DFT results

orthorhombic Zr<sub>2</sub>SeS (space group #74) by r2SCAN meta-GGA -> volume 19.4 Å³ per atom
Heusler YPd<sub>2</sub>Sn, at 10 GPa by PET-OMAD-S (machine-learned potential) -> volume 17.4 Å³ per atom; vs measured: YPd2Sn (Fm-3m) at ambient pressure: volume 18.81 Å³/atom (diffraction)
orthorhombic Ag<sub>4</sub>Al (space group #71) by HSE06 hybrid DFT -> volume 17.2 Å³ per atom
KLi2As (space group R-3m) by DFT (PBEsol) -> volume 23.2 Å³ per atom
GaAl2BP4 (space group P3m1) by DFT (PBEsol) -> volume 18.1 Å³ per atom
tetragonal Ba<sub>2</sub>Se<sub>3</sub> (space group #109) by r2SCAN meta-GGA -> volume 32.5 Å³ per atom
ZnSiS3 (space group R-3) by HSE06 hybrid DFT -> volume 19.1 Å³ per atom
cubic NaKBr<sub>2</sub> (space group #225) by PET-OMat-S+D3(BJ) (machine-learned potential) -> volume 27.7 Å³ per atom
orthorhombic ZrTi<sub>2</sub>O (space group #65) by vdW-DF2 -> volume 15.7 Å³ per atom
tetragonal gallium monoarsenide (space group #107) by DFT (PBEsol) -> volume 20.0 Å³ per atom; vs measured: GaAs (F-43m): volume 22.59 Å³/atom (diffraction)
orthorhombic ZnSiSbAs (space group #24) by PET-MAD-S 1.6 (machine-learned potential) -> volume 24.4 Å³ per atom
trigonal AgSnGaF<sub>6</sub> (space group #143), under biaxial strain of -3% in the (0001) plane by SevenNet-l3i5 (machine-learned potential) -> volume 14.6 Å³ per atom
BaBiO2I (space group I4mm) by SevenNet-0 (machine-learned potential) -> volume 25.6 Å³ per atom; vs measured: BaBiO2I (Cmcm): volume 24.69 Å³/atom (diffraction)
tetragonal Mg<sub>2</sub>PdNi (space group #123) by rMS-RPBEl -> volume 15.1 Å³ per atom
trigonal CsKZrF<sub>6</sub> (space group #149), under biaxial strain of -3% in the (10-10) plane by r2SCAN meta-GGA -> volume 22.4 Å³ per atom
cubic BaMg<sub>3</sub>Te<sub>4</sub> (space group #221) by MACE-MPA-0 (machine-learned potential) -> volume 32.1 Å³ per atom